Experiment gives MgO (Fm-3m) a Poisson's ratio of 0.18 (295 K, Voigt-Reuss-Hill average of measured elastic constants) and a Debye temperature of 945 K (300 K, from elastic constants). Experiment gives MgO (rock salt, Fm-3m) a longitudinal speed of sound of 9.696 km/s (293 K, Hill average of single-crystal constants, resonance) and a transverse speed of sound of 6.04 km/s (293 K, Hill average of single-crystal constants, resonance). At the r²SCAN level, wurtzite magnesium oxide shows a C44 of 65.04 GPa, a Voigt-Reuss-Hill Poisson ratio ν_VRH of 0.326, a polycrystalline longitudinal sound velocity of 8.053 km/s, a polycrystalline shear wave velocity of 4.092 km/s and a ΘD (elastic) of 600.0 K.
At the vdW-DF-cx level, NbMoN (P4/nmm, no. 129) shows a computed band gap Eg of 0.0 eV.